Ti2Rh4SiGe (Cmmm) (+1.5% biaxial strain in the (001) plane) was studied in PBEsol, where its N(E) within ~0.2 eV of EF equals 0.448 states/eV per atom, its energy relative to the unstrained structure equals 9.135 meV atom⁻¹ and its avg. in-plane stress (+ = tension) equals 6.987 GPa. MgLa4Cu (P4/mmm) was studied in PET-MAD-S 1.6 (machine-learned potential) (remark: doubtful: it relaxed to a cell whose proportions differ from the given one's by over 8%), where its E_form equals -0.06 eV atom⁻¹. Within PBEsol, MnGaAl (P42/mmc) is found to have a calculated bandgap energy of 0.00 eV. Within mBEEF, Ag2AuCoO4 (#6) (remark: doubtful: it includes the strain energy of another functional's geometry) is found to have an E_form of -0.45 eV atom⁻¹. hexagonal WC (P-6m2) was studied in PET-MAD-S 1.6 (machine-learned potential), where its average volume per atom equals 10.5 Å3/atom. As measured, it has a volume of 10.38 Å³/atom (diffraction). Within SevenNet-l3i5 (machine-learned potential), AuPbAs (#156) is found to have a lowest zone-center optical phonon frequency (negative if imaginary) of 44.59 1/cm. Mg4CuGa (#97) was studied in HSE06, where its average volume per atom equals 19.4 Å3/atom. Within HISS+SOC, SrSn5Te6 (C2/m) is found to have a calculated bandgap energy of 0.61 eV. Within r2SCAN+rVV10, SnZnTe2 (#156) is found to have a lowest zone-center optical phonon frequency (negative if imaginary) of 17.35 1/cm. Within r²SCAN, YMoO4 (#15) is found to have an average volume per atom of 12.2 Å3/atom. Within PBEsol, RbKAg2Se2 (#99) is found to have an E_form of -0.63 eV atom⁻¹. CsMgAgSe2 (#67) (using the CsMgAgS2 cell parameters) was studied in PBEsol (remark: without LO-TO splitting), where its highest-frequency Γ mode without LO–TO splitting equals 358 1/cm.